Compound	Space group	Case	Functional	Remark	Result	measured
tetragonal WCu2Pt	P4/mmm, #123	-	PET-OMat-S (machine-learned potential)	-	frequency of the lowest Γ-point optical mode (negative values denote imaginary frequencies) 62.76 cm-1	-
α-GeTe	R3m	+0.75% biaxial strain in the (0001) plane	DFT (PBEsol)	-	isotropic aggregate V_S 2.224 km/s; Θ_D (elastic) 245.7 K	unstrained GeTe (R3m): transverse speed of sound = 1.8 km/s (polycrystal, resonant ultrasound spectroscopy); unstrained GeTe (rhombohedral, R3m): Debye temperature = 215.3 K (ceramic, 300 K, from elastic constants, derived from ultrasonic sound velocities)
CaPb2Bi2	P-3m1	-	DFT (PBEsol)	-	volumetric mass density 8.338 g cm⁻³; average nearest-neighbor distance ⟨d_NN⟩ 3.247 Å; lattice constant a 5.346 Å; cell parameter along the c axis 7.021 Å; average distance from the Pb site to its 4 nearest neighbors 3.207 Å	-
rhombohedral MgInAlO4	R3m, #160	-	PET-OMat-S (machine-learned potential)	without LO-TO splitting	highest optical phonon frequency at Γ 686 cm-1	-
cubic ordered CdTe0.75S0.25	P-43m, #215	-	PET-OMAD-S (machine-learned potential)	-	isotropic aggregate V_S 1.482 km/s; Θ_D (elastic) 157.2 K	-
antifluorite lithium sulphide	-	-	PET-OMAD-S (machine-learned potential)	without LO-TO splitting	highest optical phonon frequency at Γ 379 cm-1	highest zone-centre phonon = 373 cm⁻¹ (powder, Raman spectroscopy)
zinc-blende cadmium(II) selenide	F-43m, #216	-	DFT (r2SCAN)	-	average volume per atom 28.9 Å³ per atom	CdSe (P63mc): volume = 28.05 Å³/atom (diffraction)
3C-carborundum	-	pressurized to 6 GPa	GLLB-SC	-	harmonic mean of the directional hole effective masses 0.516 m₀	SiC (3C, F-43m) at ambient pressure: hole mass = 0.45 m_e
monoclinic SrCd2P2	C2/m, #12	-	PET-OMAD-S (machine-learned potential)	-	Θ_D (elastic) 297.6 K	-
rock-salt strontium sulphide	Fm-3m, #225	-	DFT (PBE)	without LO-TO splitting	highest optical phonon frequency at Γ 173 cm-1	zone-centre TO phonon = 194 cm⁻¹ (NaCl type)
hexagonal VGa2	P6/mmm, #191	-	DFT (r2SCAN)	-	average volume per atom 14.3 Å³ per atom	-
tetragonal NbSiC	P4/nmm, #129	-	SevenNet-0 (machine-learned potential)	-	average volume per atom 12.3 Å³ per atom	-